r²SCAN predicts that Ti2CO in I41/amd has a calculated bandgap energy of 0.0 eV.

HSE06 gives calcium diiodide (CaI$_2$) in P-3m1 a calculated bandgap energy of 4.6 eV. When it is measured, the band gap is 6.0 eV.

HSE06 predicts that BLaN$_2$ in P-1 has a calculated bandgap energy of 3.2 eV.

HSE06+D3 gives AgAlHg$_2$Se$_4$ in I-42m a calculated bandgap energy of 1.1 eV.

r²SCANh predicts that N$_3$TaZn$_2$ in Cmc2$_1$ has a calculated bandgap energy of 3.4 eV. In experiments on N3TaZn2 (alloy, P63mc), the band gap is 2.4 eV (film, UV-Vis absorption).

HSE06 predicts that BeS$_5$Zn$_4$ in I-4m2 has a calculated bandgap energy of 3.7 eV.

G0W0 with spin-orbit coupling gives Ca$_2$GaN$_4$P in Pmn2$_1$ a calculated bandgap energy of 2.9 eV.

HSE06 gives NaSrSnNbO6 in F-43m a calculated bandgap energy of 5.0 eV.

HSE06 predicts that Cd$_3$Ga$_2$Te$_6$ in C2 has a calculated bandgap energy of 1.5 eV.

r²SCAN+rVV10 predicts that Mo$_2$O$_{11}$Se$_2$Sr in P-1 has a calculated bandgap energy of 2.8 eV.

r²SCAN0 predicts that CuF$_{32}$Hg$_7$Rb$_{16}$ in Pmmm has a calculated bandgap energy of 4.5 eV.

DD-r²SCANH with spin-orbit coupling predicts that ordered Sn$_{0.5}$Ge$_{0.5}$Se in Pmc2$_1$ has a calculated bandgap energy of 1.1 eV.

DD-r²SCANH with spin-orbit coupling predicts that yttrium gallium garnet (YGG) has a calculated bandgap energy of 6.6 eV. In experiments on Y3Ga5O12 (Ia-3d), the band gap is 6.6 eV (garnet, 298 K).

HSE06 gives ordered SnSe$_{0.75}$S$_{0.25}$ in Pmn2$_1$ a calculated bandgap energy of 1.0 eV. When SnSe0.75S0.25 (alloy, Pnma) is measured, the band gap is 0.99 eV (77 K).

GW (G0W0@r²SCAN) predicts that Dy2S3 in Pnma (start: r²SCAN) (remark: 4f levels left out) has a calculated bandgap energy of 1.7 eV. When it is measured, the band gap is 1.77 eV (orthorhombic).

r²SCAN gives Y5BeS4 in I4/m a calculated bandgap energy of 0.0 eV.